First-principles data

compound  symmetry  measured  functional  volume [Å³/atom]
orthorhombic AlFe  Imma  AlFe (Pm-3m): volume = 12.32 Å³/atom (diffraction)  PET-OMat-S (machine-learned potential)  12.5